compound & space group & case & method & remark & result & measured \\
\hline
Ge$_{4}$SSe$_{2}$Te & #6 & under +1.5% shear between [010] and [100] & rev-vdW-DF2 & - & directional harmonic mean hole mass ⟨1/m$_{h}$*⟩⁻¹ 0.313 m0; ΔE vs. the undeformed cell 0.701 meV atom⁻¹; shear stress 0.613 GPa & - \\
MoP$_{2}$ (molybdenum phosphide) & #12 & +2.4% strain applied along the [001] axis & DFT-LDA & - & cell volume per atom 14 Å^3/atom & - \\
Zn$_{2}$Ge (zinc germanide) & #225 & - & MACE-MPA-0 (machine-learned potential) & - & heat of formation 0.1 eV/atom & - \\
intermetallic Hf$_{3}$Pt & #223 & - & WC & - & electronic density of states near the Fermi level (within about 0.2 eV) 1.123 states/eV per atom & - \\
MgZn$_{6}$Se$_{5}$Te$_{2}$ & #160 & - & PET-OMAD-S (machine-learned potential) & without LO-TO splitting & maximum zone-center phonon frequency (no LO-TO splitting) 324 cm^-1 & - \\
LiYO$_{2}$ (lithium yttrium oxide) & #129 & - & HSE06+D3 & - & cell volume per atom 12 Å^3/atom & LiYO2 (P21/c): volume = 12.87 Å³/atom (diffraction) \\
intermetallic MnCoSn$_{2}$ & #191 & magnetic moments in a 120° arrangement & DFT (PBEsol) & - & net spin moment 0.0 μ_B/atom & - \\
L12 FePd$_{3}$ & #221 & [110] axis strained by -2.4%, remaining dimensions unchanged & DFT (PBEsol) & - & mean NN distance 2.644 Å; shortest Pd nearest-neighbour distance 2.644 Å; longest Pd bond length in the first coordination shell 2.709 Å & - \\
ordered Mg$_{0.6}$Hg$_{0.4}$S & #119 & fixed Mg$_{3}$Hg$_{2}$Se$_{5}$ cell & DFT (PBEsol) & - & Debye temperature derived from elastic moduli 244.5 K & - \\
intermetallic Ce$_{2}$PdPt$_{5}$Al$_{4}$ & #65 & - & HSE06 hybrid DFT & - & theoretical band gap E$_{g}$ 0.0 eV & - \\
Cd2Pd6B & Fm-3m & - & PET-MAD-S 1.6 (machine-learned potential) & - & heat of formation -0.5 eV/atom & - \\
intermetallic PtPd$_{2}$In & #123 & - & LAK & - & electronic density of states near the Fermi level (within about 0.2 eV) 0.732 states/eV per atom; avg. Fermi velocity v$_{F}$ 3.985 10⁵ m/s & - \\
intermetallic SrPtPb & #198 & - & PET-OMat-S (machine-learned potential) & without LO-TO splitting & maximum zone-center phonon frequency (no LO-TO splitting) 126 cm^-1 & - \\
Mn2S3 & R-3c & at 3 GPa & DFT (PBEsol) & - & volume change -2.846 % & - \\
intermetallic MgSc$_{2}$Rh & #123 & - & HSE12s & - & wavenumber of the lowest-lying optical phonon at the Brillouin zone centre (negative if imaginary) 131.6 cm^-1 & - \\
Nb$_{2}$CN & #164 & +1.5% biaxial (10-10) strain at constant perpendicular cell length & rev-vdW-DF2 & - & electronic density of states near the Fermi level (within about 0.4 eV) 0.413 states/eV per atom & - \\
Rb2FeF5 & P4/mmm & -1.5% uniaxial strain along [001] & HSE06 hybrid DFT & - & net spin moment 0.0 μ_B/atom & - \\
intermetallic Ni$_{2}$CoAl$_{3}$ & #156 & - & WC & - & net spin moment 0.2 μ_B/atom & - \\
TaMoSi$_{2}$C$_{4}$ & #156 & P3m1 chemical order, 30% hetero-pairs & PET-MAD-S 1.6 (machine-learned potential) & - & total energy minus that of the P3m1 configuration in which 20% of pairs are unlike 58.13 meV atom⁻¹ & - \\
Sr$_{2}$FePtO$_{6}$ (strontium iron platinum oxide) & #148 & fixed Ca$_{2}$FePtO$_{6}$ cell & DFT (PBEsol) & - & electronic density of states near the Fermi level (within about 0.2 eV) 0.265 states/eV per atom; spin polarization near E$_{F}$ 57.66 %; maximum site-projected spin moment 2.722 Bohr magnetons & - \\
intermetallic PdZn & #59 & - & rev-vdW-DF2 & - & electronic density of states near the Fermi level (within about 0.2 eV) 0.326 states/eV per atom; avg. Fermi velocity v$_{F}$ 8.167 10⁵ m/s & - \\
ordered Mo$_{0.75}$W$_{0.25}$Te$_{2}$ & #44 & - & r2SCAN+rVV10 & - & cell volume per atom 26 Å^3/atom & - \\
C$_{2}$H$_{6}$N$_{10}$S$_{2}$ & #2 & (001)-plane biaxial strain: -1% & HSE06+D3 & - & cell volume per atom 11 Å^3/atom & - \\
Mg$_{2}$Zn$_{4}$S$_{5}$Te & #143 & - & PET-OMAD-S (machine-learned potential) & - & cell volume per atom 22 Å^3/atom & - \\
MgTiF$_{6}$ (magnesium titanium fluoride) & #225 & - & TASK & doubtful & directional harmonic mean hole mass ⟨1/m$_{h}$*⟩⁻¹ 3.230 m0 & - \\
IrSb (iridium antimonide) & #216 & - & DFT (PBEsol) & without LO-TO splitting & maximum zone-center phonon frequency (no LO-TO splitting) 220 cm^-1 & - \\
Pb2BiNbO6 & C2/m & - & DFT (PBEsol) & - & cell volume per atom 15 Å^3/atom & - \\
SnSb$_{4}$Se$_{7}$ & #164 & - & MACE-MPA-0 (machine-learned potential) & doubtful: it includes the strain energy of another functional's geometry & heat of formation -0.3 eV/atom & - \\
VCr2MgB4 & Pmmm & - & DFT (PBEsol) & without LO-TO splitting & maximum zone-center phonon frequency (no LO-TO splitting) 883 cm^-1 & - \\
AgH$_{4}$WNO$_{4}$ & #82 & - & r2SCAN+D3(BJ) & - & theoretical direct band gap 3.595 eV & - \\
SiCl$_{3}$ & #148 & (0001)-plane biaxial strain: -0.8% & r2SCAN+rVV10 & - & directional harmonic mean hole mass ⟨1/m$_{h}$*⟩⁻¹ 2.572 m0 & - \\
C2H7N3S2 & P-1 & - & DD-r2SCANH & - & theoretical direct band gap 3.441 eV & - \\